According to r²SCAN+D3(BJ), a MgN2Ti(10-10) slab in R-3m (3.5 Å film) has an E_vac − E_CBM of 3.03 eV.
According to PBEsol+U, a W-for-Nb substitution (W(Nb)) in LiNbO6Sc2 in R3 (1 in 4) (remark: doubtful: differences from other cells or methods may come from unequal k-meshes, smearings or other settings) has a maximum local spin moment of 0.510 μ_B.
At the HSE06 level, a Mn-for-Ir substitution (Mn(Ir)) in Al4EuIrSi2 in P4/mmm (1 in 4) (remark: doubtful: it includes the strain energy of another functional's geometry) shows a substitutional energy of 4.54 eV.
According to r2SCAN, a CaMg5Sn6(010) slab in C2/m (14.3 Å film) has an E_surf of 0.52 J m-2.
According to r2SCAN, BaMnNiP2 in I-4m2 has a D(E) averaged from about 0.4 eV below to about 0.4 eV above EF of 0.522 states/eV per atom, a polycrystalline shear modulus in the Voigt-Reuss-Hill approximation of 61.60 GPa, a Hill Young's modulus EH of 151.8 GPa, a C11 of 204.4 GPa, a C12 of 50.28 GPa and a C13 of 55.45 GPa.
According to Stillinger-Weber (force field), Cd2Hg3S2Se3 in Cm has a polycrystalline shear modulus in the Voigt-Reuss-Hill approximation of 25.88 GPa, a Hill Young's modulus EH of 67.48 GPa, a maximum zone-centre phonon frequency ω_max of the modelled cell of 351.9 cm-1, a ΔH_mix relative to Cd5S2Se3 (Cm) and Hg5S2Se3 (Cm) of -0.117 meV/atom, a Hill-averaged Poisson ratio of 0.304 and a longitudinal acoustic velocity (polycrystalline average) of 3.621 km/s.
According to HISS, a (010) slab of lithium azide (LiN3) (9.9 Å film) has a calculated energy band gap of 5.79 eV.
At the r2SCAN level, Cd4Ge4As3P5 in Cm (remark: doubtful: it includes the strain energy of another functional's geometry) shows a ΔHf of -0.01 eV atom⁻¹.
According to PBEsol, a substitutional Ta dopant (Ta(Ag)) (site 2 of 2) in 4H hexagonal Ag (1 in 36) has a D(E) averaged from about 0.4 eV below to about 0.4 eV above EF of 0.356 states/eV per atom.
At the r2SCAN level, a Cu-for-Mn substitution (Cu(Mn)) in GeMnNa2O4 in Pc (1 in 4) shows a substitutional energy of 3.14 eV.
At the PBEsol level, the neutral H interstitial (H(i)) in AgNa2P in Cmcm (32-atom cell) shows a calculated largest energy gap near the Fermi level of 0.610 eV and a calculated energy of the lowest unoccupied state relative to the highest occupied state of 0.000 eV.
According to r2SCAN, a neutral Cr-on-Sc antisite in Sc2Cr2CSi2 in C2/m (28-atom cell, from the pure elements) (remark: doubtful) has a defect formation energy of 2.77 eV.
At the LDA level, Pt7Cu5 in Pmm2 shows a D(E) averaged from about 0.4 eV below to about 0.4 eV above EF of 0.770 states/eV per atom.
At the LDA level, a CsRbTe3(110) slab in Cmc21 (13.7 Å film) shows an E_vac − E_CBM of 3.34 eV.
According to HISS+SOC, a nanosheet of I7Ta3Te in P63mc (1 layer) (remark: doubtful) has an E_vac − E_CBM of 4.25 eV.
At the HSE06 level, a (001) surface slab of ordered Sc0.5Al0.5N (about 8 Å thick ({100} on the underlying cubic axes), with In for the outermost Sc) shows an E_vac − E_CBM of 1.90 eV.
At the r2SCAN level, a neutral Li antisite on the Mo site (Li(Mo)) in layered LiMoO2 in R-3m (28-atom cell) shows a D(E) averaged from about 0.4 eV below to about 0.4 eV above EF of 0.201 states/eV per atom.
At the PBEsol level, BiFeO3 in R-3 shows a maximum local spin moment of 3.674 μ_B. Experimentally, BiFeO3 (R3c) has an ordered moment of 3.9 μB (for Fe, give or take 0.2, including the spin that spreads onto neighbouring oxygen, at 5 K, by inelastic neutron scattering, on a single crystal).
According to optB88-vdW, a neutral Cu antisite on the Ga site (Cu(Ga)) (3-fold site) in Cu2Ga3Zr2 in P21/m (28-atom cell) has a D(E) averaged from about 0.4 eV below to about 0.4 eV above EF of 0.516 states/eV per atom.
According to HSE06, a neutral O-site vacancy (V(O)) (6-fold site) in FeNa2O4Tl in P2/m (32-atom cell) has a mean radial displacement of the defect's first coordination shell (positive outward) of 0.042 Å and a displacement d_max of the most displaced host atom of 0.852 Å.
According to PBEsol, a Ge2HfNi(100) slab in P4/nmm (3.8 Å film) has a work function Φ of 4.60 eV.
According to HSE06, Cd2InO6Sb in R3 has a calculated largest energy gap near the Fermi level of 2.382 eV and a calculated energy of the lowest unoccupied state relative to the highest occupied state of 2.382 eV.
According to PBEsol, a neutral K-site vacancy (V(K)) in Fe2KLaO6 in P4/mmm (40-atom cell, from the pure elements) has a defect formation energy of 3.68 eV.
According to PBEsol, an As2La(001) slab in P21/c (10.2 Å film) has an E_vac − E_CBM of 3.32 eV.